formula; space group; case; theory; volume per atom [Å^3/atom]; experiment
orthorhombic GePb2O6; No. 21; -; PBE; 22.7; -
CaPbZrHfO6; I-4; -; MACE-MPA-0+D3(BJ) (machine-learned potential); 13.6; -
orthorhombic NaAsF4; No. 65; -; PBE; 15.2; -
orthorhombic sodium hydroxide; -; initial structure: P21/m; PBE; 11.3; NaOH (P21/m): volume = 10.98 Å³/atom (diffraction)
Ca2HfZrS6; R3; at 8 GPa; PBE; 21.7; -
rhombohedral Al2Ga2InSb5; No. 160; -; PBEsol; 30.1; -
monoclinic GeSi3; No. 10; [100] axis strained uniaxially by +1%; PET-OMAD-S (machine-learned potential); 20.7; -
rhombohedral Al8AsP3Sb4; No. 160; [11-20] axis strained uniaxially by +1%; PBEsol; 25.1; -
orthorhombic Mo3WTe8; No. 25; -; rev-vdW-DF2; 25.4; -
Si3CGe2; P3m1; -; SCAN; 17.5; -
hawleyite (cadmium sulphide); -; [111] axis strained uniaxially by +1.5%; Stillinger-Weber (force field); 25.1; unstrained CdS (F-43m): volume = 24.81 Å³/atom (diffraction)
tetragonal Cu3Ba2LuO6; No. 123; -2.4% isotropic strain within the (001) plane; PBEsol; 13.9; unstrained Cu3Ba2LuO6 (P4/mmm): volume = 14.55 Å³/atom (diffraction)
orthorhombic CrMoO6; No. 38; -0.75% isotropic strain within the (001) plane; r2SCAN; 14.1; -
hexagonal MoSnS4; No. 187; -0.75% isotropic strain within the (0001) plane; PET-MAD-S 1.6+D3(BJ) (machine-learned potential); 19.8; -
monoclinic Ga2InYO6; No. 8; [100] axis strained uniaxially by -1.2%; PBE; 12.7; -
zinc-blende BP; F-43m; -1.5% biaxial strain in the (111) plane; PBE; 11.4; unstrained BP (F-43m): volume = 11.68 Å³/atom (diffraction)